orthorhombic SnGeTe2 (space group Fdd2, no. 43)
functional: HISS+SOC
calculated E_g (direct): 0.688 eV

InAlS3 (space group C2/m)
functional: rVV10
calculated E_g (direct): 1.130 eV

(010)-oriented monoclinic cadmium metastannate surface (space group P21/m, no. 11), 11.4 Å film
functional: hybrid DFT (HSE06)
calculated E_g (direct): 2.333 eV
measured: bulk CdSnO3 (Pnma): optical gap 3.0 eV (at an unstated temperature)

monoclinic Bi3SbS2Te4 (space group Pm, no. 6), free-standing 2D crystal, 2 layers
functional: HISS
calculated E_g (direct): 0.839 eV

monoclinic In4Se3S (space group P2/m, no. 10)
functional: HSE12s
calculated E_g (direct): 1.431 eV
hole eff. mass (directional harmonic avg.): 0.333 m_0

monoclinic KAuCdS2 (space group P2/c, no. 13)
functional: hybrid DFT (HSE06)
calculated E_g (direct): 3.450 eV
hole eff. mass (directional harmonic avg.): 0.921 m_0

hexagonal CaHgO2 (space group P63/mmc, no. 194)
functional: hybrid DFT (HSE06)
calculated E_g (direct): 4.037 eV

hexagonal Na3Ba3As2Bi (space group P-62m, no. 189)
functional: HISS+SOC
calculated E_g (direct): 1.229 eV

(11-20)-oriented trigonal SrCaCu2As2 surface (space group P-3m1, no. 164), 4.2 Å film
functional: hybrid DFT (HSE06)
calculated E_g (direct): 1.438 eV

BaBi2O6 (space group P-31m), (11-20) surface, 8.4 Å film
functional: hybrid DFT (HSE06)
calculated E_g (direct): 2.668 eV
measured: bulk BaBi2O6 (P-31m): optical gap 1.93 eV (diffuse reflectance)

orthorhombic tin monoxide (space group P212121, no. 19)
functional: hybrid DFT (HSE06)
calculated E_g (direct): 1.435 eV
measured: SnO (P4/nmm): smallest direct gap 2.27 eV

trigonal AlGeO3 (space group P-31m, no. 162)
functional: hybrid DFT (HSE06)
calculated E_g (direct): 5.031 eV
hole eff. mass (directional harmonic avg.): 0.629 m_0

(010)-oriented monoclinic CuCdGaS3 surface (space group Cm, no. 8), 3.8 Å film
functional: HSE12s
calculated E_g (direct): 2.962 eV

(100)-oriented tetragonal LuAgTe2 surface (space group P-421m, no. 113), 10.3 Å film
functional: r²SCAN+SOC
calculated E_g (direct): 0.934 eV

CdHgOSe (space group Pca21)
functional: hybrid DFT (HSE06)
remark: doubtful
calculated E_g (direct): 0.341 eV

(100)-oriented monoclinic In4S3Se3 surface (space group C2, no. 5), 14.7 Å film
functional: hybrid DFT (HSE06)
calculated E_g (direct): 1.174 eV

(100)-oriented tetragonal GaAl4N2P3 surface (space group I-4m2, no. 119), 5.4 Å film
functional: hybrid DFT (HSE06)
remark: doubtful: the gap is so narrow that the bands may be crossed or inverted
calculated E_g (direct): 0.399 eV

KSnH (space group P21/m), (010) surface, 13.7 Å film
functional: r²SCAN+SOC
calculated E_g (direct): 0.517 eV

(010)-oriented monoclinic Mg2Cd2ZnS5 surface (space group Cm, no. 8), 8.0 Å film
functional: hybrid DFT (HSE06)
calculated E_g (direct): 3.477 eV

trigonal La2SnI2 (space group P-3m1, no. 164), free-standing 2D crystal, 1 layer
functional: HSEsol
calculated E_g (direct): 0.735 eV

monoclinic RbKBi2O4 (space group C2, no. 5)
functional: HISS+SOC
calculated E_g (direct): 3.379 eV
hole eff. mass (directional harmonic avg.): 1.656 m_0

orthorhombic CsAu2P (space group Cmcm, no. 63)
functional: DFT (PBEsol)
calculated E_g (direct): 1.026 eV

rhombohedral Cs3Rb2AuBi2 (space group R-3m, no. 166)
functional: hybrid DFT (HSE06)
calculated E_g (direct): 1.284 eV

(100)-oriented monoclinic Cd2Zn3SSe4 surface (space group C2, no. 5), 4.6 Å film
functional: hybrid DFT (HSE06)
calculated E_g (direct): 2.376 eV

tetragonal zircon BiVO4 (space group I41/amd), (100) surface, 3.7 Å film
functional: SG4
calculated E_g (direct): 3.351 eV

Hg3ZnSe2Te2 (space group R3m), (11-20) surface, 8.8 Å film
functional: GAM
calculated E_g (direct): 0.919 eV

ScTaCo2Bi2 (space group Pmn21), (010) surface, 8.6 Å film
functional: HSE03+SOC
calculated E_g (direct): 0.442 eV

(11-20)-oriented rhombohedral KCuCl2 surface (space group R-3m, no. 166), 9.7 Å film
functional: HISS
calculated E_g (direct): 5.484 eV

(111)-oriented cubic dimagnesium carbide surface (space group Fm-3m, no. 225), 9.4 Å film
functional: DFT (PBEsol)
calculated E_g (direct): 0.611 eV

(110)-oriented cubic KNa2Sb surface (space group Fm-3m, no. 225), 8.2 Å film
functional: hybrid DFT (HSE06)
calculated E_g (direct): 0.696 eV
measured: KNa2Sb (cubic, AlCu2Mn type, Fm-3m): band gap 1.0 eV (p-type)

monoclinic niobium oxide dibromide (space group C2, no. 5), free-standing 2D crystal, 1 layer
functional: HISS
calculated E_g (direct): 2.583 eV

GaBNP (space group P3m1), (11-20) surface, 7.9 Å film
functional: DFT (r2SCAN)
calculated E_g (direct): 1.596 eV